Computed values

Formula & Symmetry & Case & Functional & Volume [Å³ per atom] & observed \\
\hline
VMo$_2$N$_4$ & Pm & - & DFT-r2SCAN & 10.3 & - \\
SiAs$_2$Se$_7$ & P2$_1$/c & - & r2SCAN+rVV10 & 27.4 & - \\
Ca$_3$CSe & P6$_3$mc & - & DFT-r2SCAN & 28.0 & - \\
Zn$_2$In$_2$NbN$_5$ & P2$_1$ & - & DFT-r2SCAN & 13.7 & - \\
Fe$_2$Ni$_2$Ir & P$\bar{4}$m2 & - & DFT-r2SCAN & 11.9 & - \\
Cr$_2$CN & C2/m & - & DFT-r2SCAN & 8.9 & - \\
BaInNb2N5 & Pna21 & - & r2SCAN+rVV10 & 17.3 & - \\
RhRu$_2$O$_6$ & P4$_2$/mnm & - & DFT-r2SCAN & 10.4 & - \\
Y$_6$TiF$_{22}$ & P$\bar{1}$ & - & r2SCAN+rVV10 & 12.7 & - \\
LuNbGe & Pnma & - & DFT-r2SCAN & 20.0 & - \\
La$_2$VTe$_4$ & P2$_1$/c & - & r2SCAN+rVV10 & 32.9 & - \\
NiAlGe$_2$ & Pnma & - & DFT-r2SCAN & 15.7 & - \\
HfN$_2$ & I4/mcm & - & DFT-r2SCAN & 9.7 & - \\
SmCuHg & P63/mmc & - & DFT-r2SCAN & 21.6 & - \\
BeV4O9 & P4/n & - & r2SCAN+U & 11.2 & - \\
CHBNF$_3$ & Pnma & - & HSE06+D3 & 12.5 & - \\
Y$_2$TaO$_5$ & Cm & - & DFT-r2SCAN & 13.7 & - \\
Nb$_6$Ga$_4$H & Pm & - & DFT-r2SCAN & 15.4 & - \\
Ba$_3$NiTe$_4$ & Cmcm & - & DFT-r2SCAN & 38.7 & - \\
ordered MgSe$_{0.6}$S$_{0.4}$ & P6$_3$/mmc & - & r2SCAN+rVV10 & 19.2 & - \\
MnFeIn$_2$O$_6$ & Pnma & - & r2SCAN+U & 11.7 & - \\
Sr$_4$CaSi$_2$ & Pbam & - & DFT-r2SCAN & 35.2 & - \\
Y$_2$TaS$_5$ & P$\bar{3}$ & - & r2SCAN+rVV10 & 23.2 & - \\
SrZn$_2$MoN$_4$ & P4$_1$2$_1$2 & - & DFT-r2SCAN & 13.9 & - \\
Ag$_2$Te & P4/nmm & ISPIN = 1 & r2SCAN+rVV10 & 22.1 & Ag2Te (P21/c): volume = 22.61 Å³/atom (diffraction) \\
MoCoNi₂O₆ & P1̄, No. 2 & - & r2SCAN+U & 10.5 & - \\
BaIr$_2$O$_5$ & P4/mmm & - & DFT-r2SCAN & 12.9 & - \\
perovskite BiCu$_3$Fe$_4$O$_{12}$ & - & - & r2SCAN+U & 10.2 & - \\
TlLaO$_3$ & Pnma & - & DFT-HSE06 & 15.0 & - \\
Mn5S8 & F-43m & - & HSE06+D3 & 18.7 & - \\
Al$_2$HfN$_3$ & R$\bar{3}$m & - & DFT-r2SCAN & 11.8 & - \\
Na$_2$FeAlMo$_2$O$_{10}$ & P$\bar{1}$ & - & r2SCAN+U & 11.2 & - \\